compound & space group & method & remark & result & experiment \\
\hline
rhombohedral AuCuI$_{2}$ & R3m, no. 160 & PET-OMat-S (machine-learned potential) & - & elastic constant C44 10.31 GPa; Poisson's ratio (Hill average) 0.370; longitudinal speed of sound in a polycrystal 2.668 km/s; transverse speed of sound in a polycrystal 1.212 km/s; elastic Debye temperature 129.2 K & - \\
FeTi2CSn & P4/mmm & MACE-MPA-0 (machine-learned potential) & not the ground state & elastic constant C44 72.82 GPa & - \\
tetragonal CdS$_{4}$Y$_{2}$ & I$\bar{4}$2d, no. 122 & PET-OMAD-S (machine-learned potential) & - & elastic constant C44 26.43 GPa; Poisson's ratio (Hill average) 0.245; longitudinal speed of sound in a polycrystal 4.231 km/s; transverse speed of sound in a polycrystal 2.461 km/s; elastic Debye temperature 283.7 K & - \\
hexagonal HgNaP & P6$_{3}$mc, no. 186 & r²SCAN & - & elastic constant C44 4.76 GPa; Poisson's ratio (Hill average) 0.312 & - \\
rhombohedral BiSb (bismuth antimonide) & R3m, no. 160 & GGA-PBE & - & elastic constant C44 15.22 GPa & - \\
Co2RuSi6 & P-3m1 & PET-OMat-S (machine-learned potential) & - & elastic constant C44 66.41 GPa & - \\
Re3Co3Pt2 & P-6m2 & PET-OMat-S (machine-learned potential) & - & elastic constant C44 104.3 GPa & - \\
CoTi2Al & R3m & EAM (force field) & doubtful: it relaxed to a cell whose proportions differ from the given one's by over 8% & elastic constant C44 29.50 GPa; Poisson's ratio (Hill average) 0.337; longitudinal speed of sound in a polycrystal 5.572 km/s; transverse speed of sound in a polycrystal 2.765 km/s; elastic Debye temperature 367.5 K & - \\
W3Mo5N8 & P-3m1 & PET-OMat-S (machine-learned potential) & - & elastic constant C44 212.0 GPa; Poisson's ratio (Hill average) 0.261; longitudinal speed of sound in a polycrystal 7.377 km/s; transverse speed of sound in a polycrystal 4.198 km/s; elastic Debye temperature 641.1 K & - \\
2H-zinc selenide & - & MACE-MPA-0+D3(BJ) (machine-learned potential) & - & elastic constant C44 22.85 GPa; Poisson's ratio (Hill average) 0.327; longitudinal speed of sound in a polycrystal 4.405 km/s; transverse speed of sound in a polycrystal 2.236 km/s; elastic Debye temperature 262.7 K & ZnSe (F-43m): Poisson's ratio 0.29, longitudinal speed of sound 4.37 km/s, transverse speed of sound 2.46 km/s, Debye temperature 273 K (from elastic constants, from measured elastic constants) \\
tetragonal Fe$_{2}$Ni$_{3}$Pt$_{3}$ & P4mm, no. 99 & EAM (force field) & - & elastic constant C44 97.19 GPa; Poisson's ratio (Hill average) 0.370; longitudinal speed of sound in a polycrystal 4.163 km/s; transverse speed of sound in a polycrystal 1.889 km/s; elastic Debye temperature 275.4 K & - \\
rhombohedral Ge$_{2}$SSe & R$\bar{3}$m, no. 166 & LDA & - & elastic constant C44 77.32 GPa; Poisson's ratio (Hill average) 0.209; longitudinal speed of sound in a polycrystal 5.221 km/s; transverse speed of sound in a polycrystal 3.167 km/s; elastic Debye temperature 384.4 K & - \\
MgB2TiO6 & R-3 & MACE-MPA-0 (machine-learned potential) & - & elastic constant C44 61.92 GPa & - \\
bct indium & - & r²SCAN & - & elastic constant C44 9.58 GPa & C44 6.5 GPa (tetragonal, single crystal, 298 K, adiabatic) \\
tetragonal Co$_{4}$Ni$_{3}$ & I4/mmm, no. 139 & MACE-MPA-0 (machine-learned potential) & - & elastic constant C44 140.7 GPa; Poisson's ratio (Hill average) 0.284; longitudinal speed of sound in a polycrystal 6.339 km/s; transverse speed of sound in a polycrystal 3.480 km/s; elastic Debye temperature 520.3 K & - \\
3C-silver & - & GGA-PBEsol & - & elastic constant C44 53.21 GPa; Poisson's ratio (Hill average) 0.367; longitudinal speed of sound in a polycrystal 3.919 km/s; transverse speed of sound in a polycrystal 1.798 km/s; elastic Debye temperature 236.4 K & C44 45.5 GPa (fcc, single crystal), Poisson's ratio 0.38 (bulk), longitudinal speed of sound 3.7 km/s (isotropic material), transverse speed of sound 1.677 km/s (298 K), Debye temperature 220 K (fcc) \\
tetragonal Al$_{3}$CoCu$_{2}$ & P4/mmm, no. 123 & PET-OMat-S (machine-learned potential) & - & elastic constant C44 97.39 GPa; Poisson's ratio (Hill average) 0.331 & - \\
simple cubic tin & - & r²SCAN & - & elastic constant C44 5.80 GPa; Poisson's ratio (Hill average) 0.358 & Sn (I41/amd): Poisson's ratio 0.33 (293 K, annealed) \\
hexagonal N$_{3}$Ta$_{2}$W & P$\bar{6}$2m, no. 189 & MACE-MPA-0 (machine-learned potential) & - & elastic constant C44 89.72 GPa; Poisson's ratio (Hill average) 0.399; longitudinal speed of sound in a polycrystal 5.534 km/s; transverse speed of sound in a polycrystal 2.270 km/s; elastic Debye temperature 344.2 K & - \\
Sn4Ge9Si3 & P3m1 & PET-MAD-S 1.6 (machine-learned potential) & - & elastic constant C44 26.92 GPa & - \\
rhombohedral AgBiISb & R3m, no. 160 & MACE-MPA-0+D3(BJ) (machine-learned potential) & - & elastic constant C44 4.34 GPa; Poisson's ratio (Hill average) 0.393 & - \\
cubic Au (gold) & Fm$\bar{3}$m, no. 225 & r²SCAN & - & elastic constant C44 27.30 GPa & C44 42 GPa (fcc) \\
trigonal C$_{3}$NbTa$_{2}$ & P$\bar{3}$m1, no. 164 & MACE-MPA-0 (machine-learned potential) & - & elastic constant C44 233.0 GPa & - \\
rhombohedral CSiVZr & R3m, no. 160 & PET-OMat-S (machine-learned potential) & - & elastic constant C44 32.41 GPa; Poisson's ratio (Hill average) 0.358; longitudinal speed of sound in a polycrystal 6.296 km/s; transverse speed of sound in a polycrystal 2.963 km/s; elastic Debye temperature 412.9 K & - \\
tetragonal Cu$_{4}$O$_{4}$W & I4/mmm, no. 139 & MACE-MPA-0 (machine-learned potential) & - & elastic constant C44 53.30 GPa; Poisson's ratio (Hill average) 0.338; longitudinal speed of sound in a polycrystal 4.671 km/s; transverse speed of sound in a polycrystal 2.309 km/s; elastic Debye temperature 346.4 K & - \\
tetragonal CdHgS$_{4}$Zn$_{2}$ & P$\bar{4}$2m, no. 111 & Stillinger-Weber (force field) & - & elastic constant C44 25.96 GPa & - \\
Li2CdSiSe4 & I-4 & MACE-MPA-0 (machine-learned potential) & - & elastic constant C44 19.49 GPa & - \\
MoSn3S8 & R-3m & PET-OMat-S (machine-learned potential) & - & elastic constant C44 22.62 GPa; Poisson's ratio (Hill average) 0.227; longitudinal speed of sound in a polycrystal 3.915 km/s; transverse speed of sound in a polycrystal 2.327 km/s; elastic Debye temperature 264.7 K & - \\
tetragonal FeNi$_{3}$Pd$_{3}$Pt & P$\bar{4}$m2, no. 115 & EAM (force field) & - & elastic constant C44 83.54 GPa & - \\
trigonal Al$_{2}$Ru$_{3}$Ti & P$\bar{3}$m1, no. 164 & PET-OMat-S (machine-learned potential) & - & elastic constant C44 88.37 GPa; Poisson's ratio (Hill average) 0.301; longitudinal speed of sound in a polycrystal 6.309 km/s; transverse speed of sound in a polycrystal 3.368 km/s; elastic Debye temperature 465.4 K & - \\
trigonal Co$_{2}$Rh & P$\bar{3}$m1, no. 164 & PET-OMat-S (machine-learned potential) & - & elastic constant C44 87.89 GPa; Poisson's ratio (Hill average) 0.266; longitudinal speed of sound in a polycrystal 5.719 km/s; transverse speed of sound in a polycrystal 3.231 km/s; elastic Debye temperature 464.8 K & - \\
tetragonal Ca$_{2}$Cl$_{2}$Cu$_{3}$O$_{4}$ & I4/mmm, no. 139 & SevenNet-0 (machine-learned potential) & - & elastic constant C44 12.58 GPa & - \\